Simulation summary

We ran GGA-PBEsol on Si$_{3}$CGe$_{2}$ (Cm, #8) and found that its length of lattice vector a is 12.11 angstrom, its cell parameter along the b axis is 3.595 angstrom, its c lattice constant is 10.35 angstrom and its angle between the a and c axes of the conventional cell is 115.4 degrees.

We ran r2SCAN+D3(BJ) on a Br-for-Se substitution (site 2 of 4) in WHf$_{3}$Se$_{8}$ (Pmm2, #25) (site fraction 1/16) and found that its length of lattice vector a is 3.539 angstrom, its cell parameter along the b axis is 13.01 angstrom, its c lattice constant is 6.197 angstrom, its mean distance between the dopant and its 3 nearest neighbours is 2.782 angstrom and its volume change per atom is -0.217 %.

When a Ge-for-Si substitution (next to 2 Si and 4 Ti) in ordered Zr$_{0.25}$Ti$_{0.75}$Si$_{2}$ (Amm2, #38) (4.17% Ge-doped) is calculated with r²SCAN, the length of lattice vector a is 7.181 angstrom, the cell parameter along the b axis is 3.577 angstrom, the c lattice constant is 13.96 angstrom, the mean distance between the dopant and its 6 nearest neighbours is 2.539 angstrom and the volume change per atom is 0.637 %.

When a P-for-O substitution (next to 3 Cd and 1 Zn) in MgCdZn$_{2}$O$_{4}$ (R3m, #160) (6.25% P-doped) is calculated with GGA-PBEsol, the length of lattice vector a is 3.293 angstrom, the c lattice constant is 33.70 angstrom, the mean distance between the dopant and its 4 nearest neighbours is 2.361 angstrom and the volume change per atom is 2.690 %.

When Si substituting for Ga (next to 1 As and 3 P) in Ga2AlP2As (P3m1) (1 in 8) is calculated with DFT-LDA, the length of lattice vector a is 3.882 angstrom, the c lattice constant is 9.420 angstrom, the mean distance between the dopant and its 4 nearest neighbours is 2.317 angstrom and the volume change per atom is -0.402 %.

We ran GGA-PBEsol on ordered Ge$_{1.5}$Si$_{1.5}$N$_{4}$ (Pm, #6) and found that its length of lattice vector a is 7.822 angstrom, its cell parameter along the b axis is 2.994 angstrom, its c lattice constant is 7.828 angstrom, its density is 4.315 g/cm3, its nearest-neighbor distance averaged over all atoms is 1.763 angstrom and its angle between the a and c axes of the conventional cell is 119.6 degrees.

When TiSnS$_{3}$Se (P3m1, #156) is calculated with PBE+D3(BJ), the length of lattice vector a is 3.555 angstrom and the c lattice constant is 11.63 angstrom.

When CsAgF$_{3}$ perovskite (I4/mcm, #140) is calculated with GGA-PBE, the length of lattice vector a is 6.540 angstrom and the c lattice constant is 8.790 angstrom. Measurements on it find a = 6.489, c = 8.52 Å (powder, X-ray diffraction).

When Cu5ZnS4Te2 (P3m1) is calculated with GGA-PBE, the length of lattice vector a is 3.849 angstrom and the c lattice constant is 19.69 angstrom.

We ran GGA-PBE on SnSi$_{2}$C$_{3}$ (P3m1, #156) and found that its length of lattice vector a is 3.262 angstrom and its c lattice constant is 16.12 angstrom.

When a Ta-for-W substitution (site 3 of 3) in ordered WGe$_{0.4}$Si$_{1.6}$ (C2/m, #12) (20% Ta-doped) is calculated with GGA-PBE, the length of lattice vector a is 8.651 angstrom, the cell parameter along the b axis is 3.264 angstrom, the c lattice constant is 15.35 angstrom, the mean distance between the dopant and its 10 nearest neighbours is 2.677 angstrom and the volume change per atom is 1.478 %.

We ran GGA-PBEsol on MgCo$_{2}$ (P6$_{3}$/mmc, #194) and found that its length of lattice vector a is 4.755 angstrom, its c lattice constant is 7.752 angstrom, its density is 6.221 g/cm3, its nearest-neighbor distance averaged over all atoms is 2.484 angstrom and its minimum nearest-neighbour distance is 2.320 angstrom. Measurements on it find a = 4.855, c = 7.941 Å (powder X-ray diffraction).

When ordered W$_{0.5}$Mo$_{0.5}$N (P3m1, #156) is calculated with GGA-PBEsol, the length of lattice vector a is 2.906 angstrom and the c lattice constant is 6.321 angstrom.

We ran rev-vdW-DF2 on Sb substituting for Te (next to 3 Mo) in WMoTe4 (P-6m2) (1 in 16) and found that its length of lattice vector a is 3.546 angstrom, its c lattice constant is 13.79 angstrom, its mean distance between the dopant and its 3 nearest neighbours is 2.747 angstrom and its volume change per atom is -1.469 %.

We ran r²SCAN on Ge3Si (P3m1) and found that its length of lattice vector a is 3.950 angstrom and its c lattice constant is 19.58 angstrom.

We ran GGA-PBE on vacancy-ordered double perovskite Cs$_{2}$SnI$_{6}$ and found that its length of lattice vector a is 12.04 angstrom. When it is measured, a = 11.628 Å (cubic vacancy-ordered perovskite, powder XRD).